Calculated properties

compound, symmetry, case, observed, theory, remark, result
Hf2TiCN2, P3m1, -, -, PBE, -, cell volume per atom 11.3 A^3/atom
body-centered cubic Ta, -, "+2.25% shear, axes [110] and [001]", -, PET-OMAD-S (machine-learned potential), -, energy relative to the unstrained structure 0.916 meV atom⁻¹; shearing stress 0.705 GPa
NbNO, "I41md, no. 109", +1% axial strain in the [110] direction, -, PBEsol, -, energy relative to the unstrained structure 0.693 meV atom⁻¹; uniaxial stress σ (positive in tension) 1.757 GPa
BiAsO4, I41/a, +1% biaxial strain in the (001) plane, "unstrained BiAsO4 (tetragonal, I41/a): a = 5.08, c = 11.7 Å; unstrained BiAsO4 (tetrarooseveltite, scheelite type, I41/a): density = 7.64 g/cm³ (from X-ray cell)", PBE, -, lattice parameter a 5.211 Å; c-axis length 11.74 Å; mass density 7.248 g/cm3; average distance from each atom to its closest neighbor 1.859 Å; minimum first-shell distance around Bi 2.462 Å; largest Bi–ligand distance in the first coordination shell 2.530 Å
Ga3B3N5As, Cm, -, -, PBE, -, calculated band gap 0.42 eV
Y2Sc4InN7, I4mm, -, -, MACE-MPA-0+D3(BJ) (machine-learned potential), -, lowest optical phonon frequency at Γ (imaginary shown as negative) 86.19 1/cm
ordered Ba0.5Sr0.5HfO3, "Fm-3m, no. 225", -, -, WC, -, modulus of rigidity (Hill average) 110.8 GPa; polycrystalline Young's modulus (Hill) 274.8 GPa; C11 366.5 GPa; C12 80.53 GPa; C44 93.39 GPa
VRu2NbO8, "Pm, no. 6", -, -, PBEsol, -, "mass density 6.214 g/cm3; average distance from each atom to its closest neighbor 1.916 Å; lattice parameter a 4.572 Å; unit-cell parameter b 3.038 Å; c-axis length 9.118 Å; ∠(a, c) of the conventional cell 90.52 deg"
NiSe, "P4/nmm, no. 129", -, -, optB88-vdW, -, electronic density of states near the Fermi level (within about 0.2 eV) 1.338 states/eV per atom; average electron speed at the Fermi level 2.791 10⁵ m/s
SnBi2Te4, "I-4m2, no. 119", -, -, GFN1-xTB (tight binding), -, cell volume per atom 30.3 A^3/atom
ordered Sn0.375Ge0.375Si0.25, "P3m1, no. 156", under an applied pressure of 3 GPa, -, PET-OMat-S (machine-learned potential), -, cell volume per atom 25.8 A^3/atom
Pd3Sb, "I-4, no. 82", -, -, LDA, -, electronic density of states near the Fermi level (within about 0.4 eV) 0.387 states/eV per atom
ordered TaSe1.5Te0.5, "P3m1, no. 156", -, -, rSCAN, doubtful: it includes the strain energy of another functional's geometry, E_f -0.77 eV per atom
TiSiTe2, Pmm2, at 1.5 GPa, -, rev-vdW-DF2, -, largest Te–ligand distance in the first coordination shell 3.040 Å; volumetric change -3.868 %
WMoCo6, P-6m2, -1% biaxial strain in the (0001) plane, -, PBEsol, -, lattice parameter a 5.000 Å; c-axis length 4.069 Å; mass density 11.94 g/cm3; average distance from each atom to its closest neighbor 2.447 Å; minimum first-shell distance around W 2.500 Å; largest W–ligand distance in the first coordination shell 2.521 Å
cubic PbHfO3, -, -, "PbHfO3 (perovskite, Pbam): band gap = 3.4 eV (optical measurement)", revPBE, -, "calculated direct gap Eg,dir 2.530 eV"
Sr2MnFeO6, P4/mmm, +2.25% shear strain between [110] and [001], -, LDA+U, -, magnetic moment 0.72 μB/atom
HfSi2N4, "Cc, no. 9", -3.6% axial strain in the [100] direction, -, PBE, -, "calculated direct gap Eg,dir 2.033 eV"
TaSi2C3, "Imm2, no. 44", -, -, r²SCAN, -, electronic density of states near the Fermi level (within about 0.2 eV) 0.176 states/eV per atom
Y3AlO6, R3, "+1.6% biaxial strain in the (0001) plane, other dimensions held", -, HSE06@PBE, -, calculated band gap 6.17 eV
ScInSi2O7, "C2, no. 5", -, -, r²SCAN, -, polycrystalline transverse sound velocity 4.162 km/s; elastic Debye temperature θD 609.7 K
Ni4GeSi3, R3, -, -, revTPSS, -, E_f -0.45 eV per atom
PtSn4, "Ccce, no. 68", -1.5% axial strain in the [001] direction, "PtSn4 (Ccce): a = 6.426, b = 11.381, c = 6.397 Å (diffraction, on the paper's own axes)", r²SCAN, "doubtful: the k-mesh, or the interpolation on it, may be too coarse", lattice parameter a 6.480 Å; c-axis length 6.361 Å
α-PbF2, "Pnma, no. 62", -, -, GLLB-SC, -, electron band mass 0.80 m_0
half-Heusler TiNiSi, -, -, -, PBEsol, -, B0 173 GPa
TaSiC2, "P3m1, no. 156", "P3m1 site ordering, fraction of unlike pairs = 38%", -, r²SCAN, doubtful: it includes the strain energy of another functional's geometry, E_f -0.06 eV per atom
In4Al2P3Sb3, Cm, -, -, r²SCAN, -, minimum first-shell distance around P 2.478 Å; largest P–ligand distance in the first coordination shell 2.611 Å
Li2LuInI6, "Fm-3m, no. 225", -, -, PET-OMat-S (machine-learned potential), -, lowest optical phonon frequency at Γ (imaginary shown as negative) -143.6 1/cm
SnP, "Fm-3m, no. 225", lattice parameters set to SnAs values, -, LDA, -, B0 52 GPa
Be5Pd, "F-43m, no. 216", -, -, r²SCAN, -, cell volume per atom 9.0 A^3/atom
WTiCAl, R3m, -, -, MACE-MPA-0 (machine-learned potential), -, lowest optical phonon frequency at Γ (imaginary shown as negative) 144.3 1/cm
In4Ga2As3Sb3, "C2, no. 5", +2.4% axial strain in the [001] direction, -, PET-OMAD-S+D3(BJ) (machine-learned potential), -, energy relative to the unstrained structure 2.098 meV atom⁻¹; uniaxial stress σ (positive in tension) 1.036 GPa